Computed values

[LDA] chlorine (I4/mmm, #139): V/N = 20.4 Å^3/atom [expt.: Cl (Cmce): volume 29.12 Å³/atom (160 K, diffraction)]
[PBEsol] Co1 Ge1 Si1 (Pnma, #62): V/N = 13.8 Å^3/atom
[PET-MAD-S 1.6 (machine-learned potential)] C3 N1 V2 Zr2 (R3̄m, #166): V/N = 10.8 Å^3/atom
[r2SCAN] Ca1 Zn1 (Pm3̄m, #221): V/N = 24.4 Å^3/atom
[MACE-MPA-0 (machine-learned potential)] Al4 Co5 (I4/mmm, #139), biaxially strained by -4.5% in the (001) plane: V/N = 11.6 Å^3/atom
[r2SCAN] Al1 Ni2 (I4/mcm, #140): V/N = 11.9 Å^3/atom
[PBEsol] B2 TiRu (Pm3̄m, #221), -1.5% strain applied along the [111] axis: V/N = 14.0 Å^3/atom [expt.: unstrained TiRu (Pm-3m): volume 14.47 Å³/atom (diffraction)]
[r2SCAN] Ga1 La6 Lu1 O1 (F4̄3m, #216): V/N = 30.4 Å^3/atom
[r2SCAN] Al7PAs2Sb4 (R3m), at 4 GPa: V/N = 24.8 Å^3/atom
[PBEsol] Co2 Ge1 Ir1 Si2 (Amm2, #38): V/N = 11.9 Å^3/atom
[PET-OMat-S (machine-learned potential)] Ag1 Ba2 Co1 N2 (Pmmm, #47): V/N = 20.8 Å^3/atom
[MS-B86bl] MnPt2Li (Fm-3m) (remark: not the ground state): V/N = 13.7 Å^3/atom
[SOGGA] B2 Ba2 Co1 O6 (R3̄m, #166): V/N = 11.9 Å^3/atom
[rev-vdW-DF2] Pt1 Se4 V1 (C2/m, #12): V/N = 20.8 Å^3/atom
[SevenNet-0 (machine-learned potential)] Te4 Zr5 (I4/m, #87): V/N = 25.6 Å^3/atom [expt.: volume 24.74 Å³/atom (293 K, diffraction)]
[PBEsol] Ba1 Se1 Sr3 Te3 (Amm2, #38), biaxially strained by -2% in the (010) plane: V/N = 34.7 Å^3/atom